{"formula": "orthorhombic FeCoNi", "sg": "Pmm2, no. 25", "case": "superlattice, 1/1 stacking", "xc": "r2SCAN", "magnetic moment [μB/atom]": 1.76, "measured": "Fe0.3333Co0.3333Ni0.3333 (alloy, Fm-3m): saturation moment per atom 1.7 μB (5 K, SQUID magnetometry)"}
{"formula": "hexagonal FeNiSeTe", "sg": "P-6m2, no. 187", "case": "superlattice, 2/2 stacking", "xc": "PBE", "magnetic moment [μB/atom]": 0.59}